Calculated properties

Ta3Se4 in C2/m; r2SCAN+SOC; calculated bandgap: 0.00 eV
AgAl in Cmmm, under 10 GPa pressure; DFT-r2SCAN; atomic volume: 15.4 Å^3/atom; vs measured: AgAl (R-3m) at ambient pressure: volume = 17.18 Å³/atom (diffraction)
Fe2O3 in R-3c; TPSS; DOS near E_F (about ±0.2 eV): 0.475 states/eV per atom; spin polarisation in the vicinity of the Fermi level: -99.64 %; maximum atom-resolved spin moment: 0.875 Bohr magnetons; vs measured: Fe2O3 (α, corundum, R-3c): ordered moment = 5 μB (for Fe, approximate, neutron diffraction)
TaNbO5 in Pmn21, +3% biaxial strain in the (001) plane; DFT-PBEsol; a-axis length: 3.949 Å; lattice parameter b: 4.018 Å; c: 12.65 Å; mass density: 5.856 g/cm^3; avg. NN distance r_NN: 1.879 Å; d_min(O–first shell): 1.777 Å